Simulation summary

| Crystal | Space group | System | Functional | Remark | Result | experimental value |
|---|---|---|---|---|---|---|
| rock-salt YBi(001) | - | thickness t = 15.6 Å | DFT (PBE) | doubtful: it includes the strain energy of another functional's geometry | surface energy per unit area 0.45 J m⁻² | - |
| tetrataenite (NiFe) | - | (110) surface, thickness t = 5.2 Å | DFT (PBEsol) | - | electronic DOS in a window of about ±0.2 eV centered on the Fermi energy 1.025 states/eV per atom; near-EF spin polarization -57.89 %; maximum local spin moment 2.913 μB | - |
| LuOF | R-3m | - | DFT (r2SCAN) | - | formation energy from the elements -4.16 eV per atom | - |
| Pb2SSe(100) | Pmn21 | thickness t = 8.6 Å | HSEsol | - | E_vac − E_CBM 3.40 eV | - |
| Li4BaN2 | I41/amd | - | PET-OMat-S (machine-learned potential) | - | min. optical phonon freq. at Γ (imag. as negative) 37.80 1/cm | - |
| Sr2Pd2In | C2/c | - | DFT (PBEsol) | - | electronic DOS in a window of about ±0.4 eV centered on the Fermi energy 0.472 states/eV per atom | - |
| Te2Se | P1 | - | PET-OMAD-S (machine-learned potential) | - | atomic volume 28.5 Å^3/atom | - |
| Mg4CdS5(11-20) | R3m | thickness t = 4.1 Å | DFT (PBE) | - | nearest-neighbor distance averaged over all atoms 2.384 angstrom; extent of the slab's atomic coordinates along the surface normal 2.556 angstrom; minimum atomic pair distance r_min 2.372 angstrom | - |
| Ruddlesden–Popper Sr3Ir2O7 | Ccce | - | DFT (PBE) | doubtful | electronic DOS in a window of about ±0.4 eV centered on the Fermi energy 0.519 states/eV per atom | - |
| cubic SrTiO3 | Pm-3m | magnesium dopant on a strontium site, 1-in-8 replacement | DFT (PBE) | doubtful: it includes the strain energy of another functional's geometry | energy of substitution 3.36 eV | - |
| B1 SrS | - | - | HSE06@PBE | - | theoretical bandgap energy 3.56 eV | band gap 4.1 eV (298 K) |
| Ti2N2ClBr | R3m | - | DFT (LDA) | - | theoretical largest energy gap near the Fermi level 0.586 eV; theoretical gap between the highest occupied and lowest unoccupied levels 0.586 eV | - |
| Mg2SnO4(010) | Pbam | thickness t = 4.9 Å | DFT (PBEsol) | - | E_vac − E_VBM 6.23 eV | - |
| GeSc2Se2Te2 | R3m | chlorine dopant on a selenium site (3-fold site), 1-in-8 replacement | rVV10 | - | energy of substitution -0.66 eV | - |
| CoNiAs2(11-20) | P-3m1 | thickness t = 7.2 Å | DFT (PBEsol) | - | electron work function 4.87 eV | - |
| In2GaSbAs2(11-20) | P3m1 | thickness t = 6.6 Å | PET-MAD-S 1.6+D3(BJ) (machine-learned potential) | - | surface energy per unit area 0.72 J m⁻² | - |
| Bi2BrI2Cl3 | - | nanosheet | MS2 | - | theoretical bandgap energy 3.09 eV | - |
| Ga5AsSb4 | Imm2 | - | MACE-MPA-0 (machine-learned potential) | - | θD from elastic constants 240.2 K | - |
| SeS | P4/mmm | - | rev-vdW-DF2 | - | electronic DOS in a window of about ±0.4 eV centered on the Fermi energy 0.526 states/eV per atom | - |
| Li3Al2 | R-3m | zinc dopant on an aluminum site, doped with 7.14% zinc | PW91 | - | electronic DOS in a window of about ±0.4 eV centered on the Fermi energy 0.205 states/eV per atom | - |
| L21 VCo2Sn(110) | - | thickness t = 4.3 Å | DFT (PBE) | - | surface energy per unit area 1.35 J m⁻² | - |
| rock-salt PbTe | Fm-3m | (001) surface, 19.7 Å film | PET-OMat-S (machine-learned potential) | - | surface energy per unit area 0.11 J m⁻² | - |
| CdAs(010) | Pbca | thickness t = 7.8 Å | DFT (PBEsol) | - | nearest-neighbor distance averaged over all atoms 2.551 angstrom; extent of the slab's atomic coordinates along the surface normal 5.486 angstrom; minimum atomic pair distance r_min 2.478 angstrom | - |
| Ga6Te4SeS | Cm | - | DFT (LDA) | doubtful: it includes the strain energy of another functional's geometry | Ga3Te2Se–Ga3Te2S mixing energy (C2/m endmembers as reference) 0.547 meV/atom | - |
| V2TaMoC4 | C2/m | - | vdW-DF-cx | - | electronic DOS in a window of about ±0.2 eV centered on the Fermi energy 0.452 states/eV per atom | - |
| A-type Y2O3 | P-3m1 | (0001) surface, 11.6 Å film | DFT (LDA) | - | theoretical lowest direct band-gap energy E_dir 4.250 eV | bulk Y2O3 (cubic bixbyite, Ia-3): optical gap 5.71 eV (powder, diffuse reflectance) |
| LaSi2TaO8(100) | I-4m2 | thickness t = 6.9 Å | DFT (r2SCAN) | - | theoretical bandgap energy 3.55 eV | - |
| WMoTe4 | Cm | - | DFT (PBE) | doubtful: it includes the strain energy of another functional's geometry | formation energy from the elements -0.12 eV per atom | - |
| La4Sb3 | I-43d | - | DFT (PBE) | - | a-axis lattice constant 9.711 angstrom | a = 9.63 Å |
| Pb2GeSn | R3m | antimony dopant on a germanium site, doped with 14.3% antimony | rSCAN | - | electronic DOS in a window of about ±0.4 eV centered on the Fermi energy 0.201 states/eV per atom | - |
| ZnTe(110) | F-43m | thickness t = 8.7 Å | HSE06@PBE | - | E_vac − E_VBM 5.73 eV | ionisation energy 5.76 eV ((110) face) |
| InAl3N2As2 | Pm | - | DFT (LDA) | - | electronic DOS in a window of about ±0.4 eV centered on the Fermi energy 0.139 states/eV per atom | - |